{"compound": "MgBeHg2Te4", "space_group": "No. 156", "method": "r²SCAN0", "volume [Å³/atom]": 31.2}
{"compound": "PdSnTeSe3", "space_group": "No. 4", "method": "HSE06", "calculated band gap [eV]": 0.50}
{"compound": "Rh2CoBi", "space_group": "I4/mmm", "system": "spins parallel", "method": "HSE12s", "magnetic moment [μB/atom]": 0.64}
{"compound": "LiCu3ZrTe4", "space_group": "P-43m", "system": "+2.4% shear strain between [001] and [110]", "method": "PET-OMat-S (machine-learned potential)", "energy relative to the unstrained cell [meV/atom]": 0.535, "shear stress [GPa]": 0.281}
{"compound": "C15 YNi2", "method": "AM05", "volume [Å³/atom]": 14.7, "experiment": "volume 15.04 Å³/atom (diffraction)"}
{"compound": "Rb3K2LiAs2", "space_group": "R-3m", "method": "HSE06", "electron effective mass [m_e]": 0.16}
{"compound": "MgAg2SnTe3Se", "space_group": "No. 38", "system": "Cm site ordering, fraction of unlike pairs = 42%", "method": "PBEsol", "formation energy [eV/atom]": -0.29}
{"compound": "C2H7N3O2", "space_group": "No. 2", "system": "at 2 GPa", "method": "HSE06+D3(BJ)", "calculated smallest direct gap [eV]": 5.133, "hole mass (harmonic mean over directions) [m_e]": 3.037}
{"compound": "NiTa2O6", "space_group": "No. 113", "method": "PBE0", "largest spin moment on one atom [μB]": 1.730, "median energy of the optical transitions [eV]": 10.32, "experiment": "NiTa2O6 (P42/mnm): ordered moment 1.6 μB (for Ni, 1.5 K, neutron powder diffraction)"}
{"compound": "MnGeN2", "space_group": "No. 166", "method": "PBEsol+DMFT", "remark": "not the ground state", "largest lasting moment of a d shell in the paramagnet [μB]": 2.814, "largest instantaneous moment of a d shell [μB]": 3.093}
{"compound": "Mn2CoGa3", "space_group": "No. 123", "method": "r2SCAN", "density of states within about 0.4 eV of the Fermi level [states/eV per atom]": 0.506, "largest spin moment on one atom [μB]": 3.102}
{"compound": "AlIn2GaN4", "space_group": "No. 82", "method": "WC", "remark": "doubtful: it includes the strain energy of another functional's geometry", "formation energy [eV/atom]": -0.46}
{"compound": "VNb3C2N2", "space_group": "No. 156", "method": "r²SCAN+rVV10", "volume [Å³/atom]": 10.8}
{"compound": "CsClF6", "space_group": "R-3", "method": "LDA", "electron effective mass [m_e]": 2.33}
{"compound": "Ir2Ge3", "space_group": "No. 15", "method": "r2SCAN", "volume [Å³/atom]": 17.7}
{"compound": "PbCdSe2", "space_group": "No. 156", "system": "at 6 GPa", "method": "TM", "remark": "doubtful", "electron effective mass [m_e]": 0.73}